First-principles data

Crystal; Symmetry; Case; measured; Method; Remark; Result
Hf2Pd; I4/mmm; (100) surface, 6.5 Å film; -; BLYP; -; density of states within about 0.2 eV of the Fermi energy 0.700 states/eV per atom
Si2Ge2H; -; sheet, with Cl for the outermost H; -; r2SCAN; -; ionization potential (IP) 6.14 eV
BaSiN2; Cmce; (001) surface, 11.3 Å film; -; PBE; -; ionization potential (IP) 3.02 eV
Sb2O5; Cmcm, no. 63; -; Sb2O5 (C2/c): formation enthalpy = -971.9 kJ/mol (298 K, Barin thermochemical tables); PBE; doubtful: it includes the strain energy of another functional's geometry; enthalpy of formation -1.21 eV per atom
InAlB4N3P3; Cm, no. 8; -; -; PBE+D4; doubtful: it includes the strain energy of another functional's geometry; enthalpy of formation -0.28 eV per atom
PdRbCsBr5Cl; Imm2, no. 44; -; -; LDA; doubtful: it includes the strain energy of another functional's geometry; alloy formation enthalpy from the F-43m parent compounds CsRbPdCl6 and CsRbPdBr6 2.829 meV atom⁻¹
ferroelectric LiNbO3; R3c; (11-20) surface, 10.3 Å film; -; LDA; doubtful: it includes the strain energy of another functional's geometry; surface energy γ 1.32 J m⁻²
HfTiC2; P4/mmm; Mn substituting for Ti, 25% Mn; -; TPSS; doubtful: the average over energy may be far from the value at the Fermi level itself, and can even change the other way; density of states within about 0.4 eV of the Fermi energy 0.167 states/eV per atom
Si2CGe; P3m1, no. 156; (11-20) facet, 5.3 Å thick; -; PBE; -; workfunction 5.11 eV
4H-SnS2; -; two-dimensional (2D) nanosheet, 3-layer stack; SnS2 (P-3m1): ionisation energy = 6.44 eV (single crystal, 300 K, slight surface contamination, possible band bending, XPS); r2SCAN+D3(BJ); -; ionization potential (IP) 6.97 eV
ordered Ge1.5Si1.5N4; Cc, no. 9; -; -; PET-OMat-S (machine-learned potential); -; compression modulus 192 GPa
1T-HfS2; P-3m1; sheet, 2 layers; -; HSE06@PBE; -; computed smallest direct gap 3.054 eV
zinc-blende InP; F-43m, no. 216; -; shear modulus = 36.5 GPa (zincblende, isotropic polycrystal average), Young's modulus = 93.8 GPa (zincblende, isotropic polycrystal average), C11 = 102.2 GPa (zinc-blende, single crystal, 298 K, average of three measurements, ultrasound velocity), C12 = 56.1 GPa (zincblende, 300 K), C44 = 45.5 GPa, Poisson's ratio = 0.36; r2SCAN; -; "Hill-averaged shear modulus GH 34.29 GPa; Young's modulus (Voigt–Reuss–Hill average) 88.12 GPa; second-order elastic constant C11 97.93 GPa; second-order elastic constant C12 53.45 GPa; second-order elastic constant C44 45.84 GPa; ν_VRH 0.285"
ordered MgS0.5Se0.5; P3m1, no. 156; (11-20) facet, 8.3 Å thick; -; PBEsol; -; ionization potential (IP) 6.19 eV
CuPt-ordered In0.5Al0.5P; R3m, no. 160; -; In0.5Al0.5P (alloy, F-43m): smallest direct gap = 2.69 eV (film, 5 K); HSE06; -; computed energy gap 2.12 eV
ordered TaAs0.5P0.5; Imm2, no. 44; (010) facet, 6.8 Å thick; -; revPBE; doubtful: it includes the strain energy of another functional's geometry; surface energy γ 2.27 J m⁻²